{"formula": "FeSbAs (100)", "sg": "No. 31", "case": "7.5 Å thick film", "xc": "PBE", "remark": "doubtful", "E_vac − EF [eV]": 4.40}
{"formula": "CaCu5-type LaNi5", "sg": "P6/mmm", "xc": "r²SCAN", "remark": "doubtful: it includes the strain energy of another functional's geometry", "E_f [eV per atom]": -0.25, "measured": "formation enthalpy -159.1 kJ/mol (298 K, HCl solution calorimetry)"}
{"formula": "cubic BaZrO3", "case": "Sr incorporated on the Ba sublattice, 1 out of 8", "xc": "PBEsol", "a-axis lattice constant [Å]": 4.183, "average distance from the dopant site to its 12 nearest neighbors [Å]": 2.931, "change in average atomic volume [%]": -0.499}
{"formula": "NbO2", "case": "neutral Nb vacancy in a sheet, under +1% of biaxial strain in its plane, 36-atom cell", "xc": "r²SCAN", "remark": "doubtful", "E_vac − EF [eV]": 6.82}
{"formula": "CdZnCl4", "sg": "C2/m", "case": "sheet, 2 layers", "xc": "HSE06@PBE", "electron affinity (EA) [eV]": 3.53}
{"formula": "MoSTe", "sg": "No. 8", "case": "sheet, 3-layer", "xc": "rVV10", "average nearest-neighbor distance ⟨dNN⟩ [Å]": 2.536, "z_max − z_min of the atomic positions [Å]": 17.60, "average layer spacing d_avg [Å]": 6.869}
{"formula": "PdAu2In3", "sg": "No. 65", "xc": "PBEsol", "N(E) within ~0.4 eV of EF [states/eV per atom]": 0.368}
{"formula": "Hf3AlN", "sg": "No. 63", "xc": "PBEsol", "volume [Å³/atom]": 16.3}
{"formula": "GaAlN2", "sg": "No. 123", "xc": "PBE+D3(BJ)", "remark": "doubtful: it includes the strain energy of another functional's geometry", "E_f [eV per atom]": -0.88}
{"formula": "BaSrSi4", "sg": "I-4m2", "case": "(100) surface, 9.0 Å film", "xc": "PBE+D3(BJ)", "remark": "doubtful: it includes the strain energy of another functional's geometry", "specific surface energy [J/m2]": 0.98}
{"formula": "tetragonal Sr2MgWO6", "xc": "HSE06@PBE", "calculated E_gap [eV]": 4.75, "measured": "optical gap 3.6 eV (at room temperature, from the onset of optical absorption)"}
{"formula": "β-InSe", "case": "sheet, 3-layer", "xc": "PBE+D3(BJ)", "average nearest-neighbor distance ⟨dNN⟩ [Å]": 2.663, "z_max − z_min of the atomic positions [Å]": 22.13, "average layer spacing d_avg [Å]": 8.373}
{"formula": "In2SSe2", "sg": "Cm", "case": "sheet, 1 layer", "xc": "PBE+D3(BJ)", "average nearest-neighbor distance ⟨dNN⟩ [Å]": 2.590, "z_max − z_min of the atomic positions [Å]": 6.486, "a-axis lattice constant [Å]": 3.878, "length of lattice vector b [Å]": 6.887}
{"formula": "Sr3NbTi2O9", "sg": "P4/mmm", "case": "La substituting for Sr (site 1 of 2), 1 in 6", "xc": "PBE", "N(E) within ~0.4 eV of EF [states/eV per atom]": 0.225}
{"formula": "ScInN2", "sg": "No. 123", "case": "O incorporated on the N sublattice (next to 2 In and 4 Sc), 1 out of 16", "xc": "LDA", "remark": "doubtful", "net μ_spin per cell [μ_B]": 0.000, "maximum site-projected spin moment [μ_B]": 0.000}
{"formula": "Li2Au3Sn", "sg": "C2/m", "xc": "SevenNet-0 (machine-learned potential)", "arithmetic mean of the Voigt and Reuss shear moduli [GPa]": 10.94, "Hill-averaged Young's modulus [GPa]": 30.86}
{"formula": "Pd3Ag", "sg": "No. 139", "xc": "EAM (force field)", "volume [Å³/atom]": 15.2}
{"formula": "AlBN2", "sg": "No. 156", "case": "neutral B antisite on the N site (next to 1 Al and 3 B), 36 atoms/cell", "xc": "PBEsol", "calculated widest band gap in the vicinity of the Fermi level [eV]": 2.236, "calculated HOMO-LUMO energy gap ΔEHL [eV]": 0.694}
{"formula": "In2AlGaP3As", "sg": "No. 8", "xc": "MACE-MPA-0 (machine-learned potential)", "arithmetic mean of the Voigt and Reuss shear moduli [GPa]": 34.23, "Hill-averaged Young's modulus [GPa]": 89.13, "alloy formation enthalpy from the Cmm2 parent compounds In2Ga2P3As and In2Al2P3As [meV atom⁻¹]": 1.004, "νH": 0.302, "Vickers hardness HV from an empirical formula [GPa]": 5.169, "polycrystalline longitudinal sound velocity [km s⁻¹]": 5.341}
{"formula": "Y3Al2InN6", "sg": "No. 156", "xc": "PBEsol", "volume [Å³/atom]": 14.9}
{"formula": "FePt2Ni", "sg": "No. 123", "xc": "PBE", "volume [Å³/atom]": 13.7}
{"formula": "MgSiO3", "sg": "C2/m", "case": "(100) surface, 20.7 Å film", "xc": "LDA", "electron affinity (EA) [eV]": 3.66}
{"formula": "Si3Ge2Sn", "sg": "No. 156", "case": "neutral H at an interstitial site, 24-atom supercell, +1% in-plane biaxial strain, (0001)-oriented in the ordered crystal's frame, pure-element reservoirs", "xc": "MACE-MPA-0 (machine-learned potential)", "E_form [eV]": 0.68}
{"formula": "La2Ni4Zn3Ge3", "sg": "No. 191", "xc": "PBEsol", "E_f [eV per atom]": -0.45}
{"formula": "Cs3RbF4", "sg": "No. 221", "xc": "r²SCAN", "volume [Å³/atom]": 26.1}
{"formula": "Rb4WSeO6", "sg": "P3", "xc": "PET-OMat-S+D3(BJ) (machine-learned potential)", "volume [Å³/atom]": 23.4}
{"formula": "BaCr2As2 (101)", "sg": "No. 139", "case": "11.4 Å thick film", "xc": "SevenNet-0 (machine-learned potential)", "remark": "not the ground state", "specific surface energy [J/m2]": 0.61}
{"formula": "Na2H6SeSO10", "sg": "P1", "case": "Hg substituting for Na (site 1 of 2), 1 in 4", "xc": "PBEsol+D3(BJ)", "net μ_spin per cell [μ_B]": 1, "maximum site-projected spin moment [μ_B]": 0.525}
{"formula": "In2AlSb3 (100)", "sg": "No. 119", "case": "9.2 Å thick film", "xc": "PBEsol+D3(BJ)", "electron affinity (EA) [eV]": 3.82}
{"formula": "Mg2CdZnS4", "sg": "R-3m", "xc": "PBEsol", "a-axis lattice constant [Å]": 3.679, "c-axis length [Å]": 36.06, "ρ_calc [g/cm^3]": 4.179, "average nearest-neighbor distance ⟨dNN⟩ [Å]": 2.581, "min. internuclear distance [Å]": 2.544}
{"formula": "Sr2Pb2ZrSnTi2O12", "sg": "No. 107", "xc": "MACE-MPA-0 (machine-learned potential)", "remark": "doubtful: the cell and its end members may not have kept one structure", "alloy formation enthalpy from the P4mm parent compounds SrPbZrTiO6 and SrPbSnTiO6 [meV atom⁻¹]": -0.744}
{"formula": "Hf3ZrN4", "sg": "No. 8", "case": "neutral missing Hf atom (site 1 of 2), 40 atoms/cell", "xc": "PBE", "N(E) within ~0.4 eV of EF [states/eV per atom]": 0.270}